## monoclinic GeSiN₂O (Cm), biaxially strained by -2.25% in the (100) plane, cell otherwise fixed
DFT (PBEsol) results
remark: without LO-TO splitting
highest zone-center phonon: 973 cm-1

## orthorhombic SiGe (Pmna), -1% (001) biaxial strain
PET-MAD-S 1.6 (machine-learned potential) results
remark: without LO-TO splitting
highest zone-center phonon: 494 cm-1
experimental value: Si0.5Ge0.5 (diamond-type random alloy, Fd-3m): highest zone-centre phonon = 490 cm⁻¹ (film, 300 K, Raman scattering)

## antiperovskite Ca₃SnO (Pm-3m), [001]–[110] shear strain: +6.75%
r2SCAN meta-GGA results
remark: without LO-TO splitting
highest zone-center phonon: 310 cm-1

## Y2ScInN4 (R3m)
PET-MAD-S 1.6+D3(BJ) (machine-learned potential) results
remark: without LO-TO splitting
highest zone-center phonon: 620 cm-1

## tetragonal KCuH₃ (I4/mcm), biaxially strained by +3% in the (001) plane, cell otherwise fixed
PET-OMAD-S (machine-learned potential) results
remark: without LO-TO splitting
highest zone-center phonon: 1609 cm-1

## WMoPt2 (Pm)
PET-MAD-S 1.6 (machine-learned potential) results
remark: without LO-TO splitting
highest zone-center phonon: 228 cm-1

## InMnCl3 (R3m)
DFT (PBEsol) results
remark: not the ground state; without LO-TO splitting
highest zone-center phonon: 242 cm-1

## monoclinic YScN₂ (C2/m)
PET-OMat-S (machine-learned potential) results
remark: without LO-TO splitting
highest zone-center phonon: 594 cm-1

## cubic aluminium antimonide (F-43m), +3% (111) biaxial strain
DFT (PBEsol) results
remark: without LO-TO splitting
highest zone-center phonon: 304 cm-1
experimental value: unstrained AlSb (F-43m): highest zone-centre phonon = 319 cm⁻¹ (infrared reststrahlen reflectivity)

## α-quartz SiO2 (P3121), -3% biaxial strain in the (0001) plane, other dimensions held
DFT (PBEsol) results
remark: without LO-TO splitting
highest zone-center phonon: 1132 cm-1
experimental value: unstrained SiO2 (P3221): highest zone-centre phonon = 1157 cm⁻¹ (1.5 K, infrared reflectivity fit)

## AgCoAl (I4mm), +1.5% biaxial strain in the (001) plane
MACE-MPA-0 (machine-learned potential) results
remark: without LO-TO splitting
highest zone-center phonon: 267 cm-1

## cubic Li₂ScInI₆ (Fm-3m)
PET-OMat-S (machine-learned potential) results
remark: without LO-TO splitting
highest zone-center phonon: 186 cm-1